We ran LAK on TlCs4I4Cl (I4) (-1.6% axial strain in the [100] direction) and found that its calculated VBM–CBM gap is 3.96 eV.

When TiAsPS6 (R3) is calculated with GW (G0W0@PBEsol), the calculated VBM–CBM gap is 2.54 eV.

We ran DFT-r2SCAN on Ge2Sb2O (Cmc21) (remark: doubtful: the gap is so narrow that the bands may be crossed or inverted) and found that its calculated VBM–CBM gap is 0.12 eV.

When SrSe (R3m) (in the SrS lattice) is calculated with DFT-r2SCAN, the calculated VBM–CBM gap is 2.50 eV. Experiment gives unstrained SrSe (Fm-3m) a band gap of 3.81 eV (single crystal, optical spectra).

When Pb2CaTe3 (Immm) is calculated with GW (G0W0@r2SCAN), the calculated VBM–CBM gap is 1.62 eV.

When Au2LaGeSi (I4mm) is calculated with DFT-HSE06, the calculated VBM–CBM gap is 0.00 eV.

When Bi2Ag2RbNa3 (Pm) is calculated with DFT-r2SCAN, the calculated VBM–CBM gap is 0.60 eV.

When PtBaO3 (Cmcm) (in the SrPtO3 lattice) is calculated with DD-RSH-CAM, the calculated VBM–CBM gap is 3.21 eV.

When AlCdPSe (R3m) (in the ZnAlPSe lattice) is calculated with TPSS, the calculated VBM–CBM gap is 1.88 eV.

We ran HSEsol+SOC on Hf2Mo (Cmcm) (on the lattice of Ta2Mo) and found that its calculated VBM–CBM gap is 0.00 eV.

When In3AlP3Sb (R3m) (on the lattice of In3AlAs3Sb) is calculated with HISS+SOC, the calculated VBM–CBM gap is 0.00 eV.

We ran DFT-HSE06 on NiCoGeSi (Pmn21) and found that its calculated VBM–CBM gap is 0.00 eV.

We ran DFT-HSE06 on AlZn2PdGd (Imm2) and found that its calculated VBM–CBM gap is 0.00 eV.

When ZrSnO4 (Cmmm) is calculated with DFT-PBEsol, the calculated VBM–CBM gap is 2.15 eV.

We ran DFT-r2SCAN on Mg3SSeTe (Cm) and found that its calculated VBM–CBM gap is 2.62 eV.

When Al2Co2Ta (Fmmm) is calculated with rVV10+SOC, the calculated VBM–CBM gap is 0.00 eV.

When CuZnSi (F-43m) is calculated with DFT-r2SCAN, the calculated VBM–CBM gap is 0.00 eV.

We ran DFT-HSE06 on Ge2N2O (Imm2) (-0.8% (001) biaxial strain) and found that its calculated VBM–CBM gap is 4.39 eV.

When Ca2Cs2AsSb (P4mm) is calculated with WC, the calculated VBM–CBM gap is 1.47 eV.

We ran HSEsol on Rh3Nb (Pm-3m) and found that its calculated VBM–CBM gap is 0.00 eV.

When SrRuO3 (I4/mcm) (-1% uniaxial strain along [001]) is calculated with DFT-HSE06, the calculated VBM–CBM gap is 0.00 eV. Measurements on unstrained SrRuO3 (Pnma) find a band gap of 0 eV (a metal, no gap).

When Ga2Cu2Se3Te (C2) (sheared by +2.4% between the [100] and [010] axes) is calculated with DFT-r2SCAN, the calculated VBM–CBM gap is 0.54 eV.

When BiAgO2 (C2/m) is calculated with DFT-HSE06, the calculated VBM–CBM gap is 2.69 eV.

We ran EV93 on Al2GaInP4 (Amm2) (+1% (001) biaxial strain) and found that its calculated VBM–CBM gap is 1.81 eV.

When InBa2O3F (P4/nmm) is calculated with DFT-HSE06, the calculated VBM–CBM gap is 3.62 eV. Experimentally, it has a band gap of 4.28 eV (powder, diffuse reflectance).

We ran HISS on GaIn4PAs4 (Imm2) (under uniaxial strain of -2.4% in the [010] direction, other dimensions fixed) and found that its calculated VBM–CBM gap is 1.13 eV.

We ran DFT-HSE06 on HgMgSiGeP4 (I-4) and found that its calculated VBM–CBM gap is 2.11 eV.

We ran HSEsol+SOC on WSiC2 (P63mc) and found that its calculated VBM–CBM gap is 0.00 eV.

When CsRbSn2O3 (R-3m) (-0.8% biaxial strain in the (10-10) plane) is calculated with DFT-r2SCAN, the calculated VBM–CBM gap is 1.37 eV.

When Nb2S (P4/nmm) (+1% axial strain in the [110] direction) is calculated with HSE06+D3(BJ), the calculated VBM–CBM gap is 0.00 eV.

We ran rSCAN on RbTlSe (F-43m) and found that its calculated VBM–CBM gap is 1.43 eV.

When Ag4TeS7 (P1) is calculated with DD-RSH-CAM, the calculated VBM–CBM gap is 2.69 eV.